| formula | symmetry | method | mean atomic volume [Å³/atom] | observed |
|---|---|---|---|---|
| spinel ZnSc2O4 | - | r²SCAN | 11.9 | - |
| Ba2MnFeO5 | Cc | r²SCAN | 14.2 | - |
| Sr2MnNF5 | C2/m | r²SCAN+U | 12.8 | - |
| CaMn2Cl6 | Pnnm | r²SCAN+U | 24.4 | - |
| Cs2As3 | Fmmm | HSEsol | 38.8 | - |
| Os2Ir3Be4 | I4/mmm | r²SCAN | 11.2 | - |
| MoO2F2 | R3 | r²SCAN+rVV10 | 15.7 | - |
| NiHf2Te2 | P6_3/mmc | r²SCAN+rVV10 | 24.4 | - |
| ZrMnBe4 | F-43m | r²SCAN | 11.0 | - |
| LiMn2BO4 | I-42m | r²SCAN | 9.9 | - |
| gadolinium fluorosulfide | P4/nmm | r²SCAN | 16.8 | volume = 16.75 Å³/atom (diffraction) |
| BaBi2Nb2O9 | I4/mmm | HSE | 13.6 | - |